DFT results

formula  space group  system  method  remark  result  lab value
Ga₅AlP₆ (gallium aluminum phosphide)  P3m1, trigonal  biaxially strained by +0.5% in the (0001) plane  GLLB-SC  -  calculated smallest direct gap 2.161 eV  -
Fe2CoNi3B6  Amm2  -  SevenNet-l3i5 (machine-learned potential)  -  lowest Γ-point phonon frequency excluding acoustic modes (imaginary reported as negative) 113.2 cm^-1  -
Pt (platinum)  -  -  WC  -  D(E) averaged from about 0.2 eV below to about 0.2 eV above EF 1.759 states/eV per atom; ⟨vF⟩ 4.391 10⁵ m/s  -
willemite-II trisilicon tetranitride  I4̄3d, cubic  biaxially strained by +1% in the (001) plane  PBEsol  -  strain-induced change in total energy 2.069 meV per atom; mean in-plane stress σ∥ (positive = tensile) 3.583 GPa  -
ZnSnO₂ (zinc tin oxide)  P4/nmm, tetragonal  under 8 GPa pressure  rev-vdW-DF2  -  volume per atom 15 Å^3/atom  -
GeY₂Sb₂Te₇  P3m1, trigonal  biaxially strained by -3% in the (0001) plane  HSE06@PBE  -  calculated smallest direct gap 0.887 eV  -
SrTiO₃ (strontium titanium trioxide)  Imma, orthorhombic  biaxially strained by -1.6% in the (001) plane  MACE-MPA-0 (machine-learned potential)  -  strain-induced change in total energy 6.793 meV per atom; mean in-plane stress σ∥ (positive = tensile) -5.643 GPa  -
WMoN₂ (tungsten molybdenum nitride)  P3m1, trigonal  [0001] axis strained by +2.25%, remaining dimensions unchanged  PBEsol  without LO-TO splitting  highest Γ-point phonon frequency 687 cm^-1  -
SrCuO₂ (strontium copper oxide)  Cmcm, orthorhombic  -  PBEsol  -  lattice constant a 3.567 Å; lattice parameter b 16.05 Å; unit cell dimension c 3.917 Å; crystal density 5.427 g/cc; mean NN distance 2.026 Å  a = 3.574, b = 16.332, c = 3.911 Å (orthorhombic, zigzag Cu-O chains, powder X-ray diffraction, on the paper's own axes), density 5.32 g/cm³ (single crystal, X-ray density)
14H-SiC  P3m1  +3% biaxial strain in the (10-10) plane  HSE06@PBE  -  calculated smallest direct gap 3.866 eV  unstrained SiC (3C, F-43m): smallest direct gap 5.8 eV (X5v-X1c critical point transition, assigned with band calculation, reflectivity)
Hf7ZrC8  C2/m  at 2.5 GPa  LDA  -  volume per atom 12 Å^3/atom  -
Ba₂SrNb₃O₉ (barium strontium niobium oxide)  P3̄m1, trigonal  -  SevenNet-l3i5 (machine-learned potential)  -  volume per atom 14 Å^3/atom  -
Ga₅AlAs₆ (gallium aluminum arsenide)  P3m1, trigonal  biaxially strained by -1.2% in the (0001) plane  PBEsol  -  hole conductivity effective mass (directional harmonic mean) 0.103 m₀; strain-induced change in total energy 3.621 meV per atom; mean in-plane stress σ∥ (positive = tensile) -2.041 GPa  -
KLaCr₂O₆ (potassium lanthanum chromium oxide)  P4/mmm, tetragonal  under 8 GPa pressure  HSE06  -  magnetization M 0.4 Bohr magnetons per atom  -
Pb2SnTiO6  P4/mmm  -  mBJ  -  hole conductivity effective mass (directional harmonic mean) 0.652 m₀  -
Ga-Al-Bi compound GaAlBi₂  P3m1, trigonal  [0001] axis strained by -4.5%, remaining dimensions unchanged  r²SCAN+D3(BJ)  -  D(E) averaged from about 0.2 eV below to about 0.2 eV above EF 0.030 states/eV per atom  -
LaMn2Ge2  I4/mmm  -  PBE  -  magnetization M 0.8 Bohr magnetons per atom  saturation moment per atom 0.62 μB (single crystal, 0 K, magnetization)
orthorhombic dibarium silicate  Pnma, orthorhombic  -  PBE0@PBE  -  calculated smallest direct gap 7.404 eV  -
CdI2-type anhydrous magnesium chloride  -  biaxially strained by +1.5% in the (0001) plane  GW (G0W0 from PBE)  -  calculated smallest direct gap 7.905 eV  unstrained MgCl2 (R-3m): band gap 9.2 eV
Li₃PS₄ (lithium tetrathiophosphate)  I4̄2m, tetragonal  biaxially strained by -0.75% in the (110) plane  MACE-MPA-0 (machine-learned potential)  -  volume per atom 20 Å^3/atom  -
Bi₂TeI  R3̄m, rhombohedral  biaxially strained by -3.6% in the (0001) plane  PET-MAD-S 1.6+D3(BJ) (machine-learned potential)  -  strain-induced change in total energy 14.87 meV per atom; mean in-plane stress σ∥ (positive = tensile) -1.824 GPa  -
ZrPdSi₂ (zirconium palladium silicide)  Pmc2₁, orthorhombic  -  PBEsol  -  volume per atom 16 Å^3/atom  -
Ta (elemental tantalum)  Im3̄m, cubic  -  r²SCAN+rVV10  -  D(E) averaged from about 0.2 eV below to about 0.2 eV above EF 1.246 states/eV per atom; ⟨vF⟩ 6.221 10⁵ m/s; Drude plasma energy ħω_p averaged over directions 8.901 eV; orientationally averaged ρλ figure of merit 4.311 10⁻¹⁶ Ω m²  plasma energy 7.2 eV (295 K, Drude fit)
Cu2AuSb  F-43m  -  PBEsol  -  D(E) averaged from about 0.2 eV below to about 0.2 eV above EF 0.477 states/eV per atom; ⟨vF⟩ 5.503 10⁵ m/s  -
SnSiGe2  P31m  -1.5% biaxial strain in the (0001) plane  PET-OMat-S (machine-learned potential)  -  strain-induced change in total energy 4.946 meV per atom; mean in-plane stress σ∥ (positive = tensile) -2.061 GPa  -
Na2O  Fm-3m  -  LDA  -  lowest Γ-point phonon frequency excluding acoustic modes (imaginary reported as negative) 252.5 cm^-1; mean high-frequency relative permittivity 3.131; static refractive index n(0) averaged over directions 1.769; optical anisotropy Δn (ne − no) 0.000  -
ZnSnN₂ (zinc tin nitride)  Pm, monoclinic  -  PET-OMat-S (machine-learned potential)  -  ΔHf 0.0 eV per atom  -
Cu₃Ag₃NAs  Pmmm, orthorhombic  -  PET-OMAD-S (machine-learned potential)  -  lowest Γ-point phonon frequency excluding acoustic modes (imaginary reported as negative) -250.6 cm^-1  -
CdZnO₂ (cadmium zinc oxide)  R3m, rhombohedral  biaxially strained by +1% in the (0001) plane  PBEsol  -  calculated energy band gap 0.0 eV  -
Li₂MnF₄ (lithium manganese fluoride)  Cmmm, orthorhombic  biaxially strained by -2% in the (001) plane  PBEsol  -  magnetization M 0.7 Bohr magnetons per atom  -
In2Ga3Al3N8  Pm  -0.5% biaxial strain in the (001) plane  PBEsol  -  lattice constant a 5.572 Å; lattice parameter b 3.218 Å; unit cell dimension c 10.63 Å; crystal density 5.505 g/cc; mean NN distance 1.932 Å; minimum distance from N to its nearest neighbors 1.865 Å  -
Ni2MnFe  P4/mmm  -  PBE  -  D(E) averaged from about 0.2 eV below to about 0.2 eV above EF 0.756 states/eV per atom; ⟨vF⟩ 3.437 10⁵ m/s; spin polarization P close to the Fermi level -41.63 %; largest atomic spin magnetic moment 3.380 Bohr magnetons  -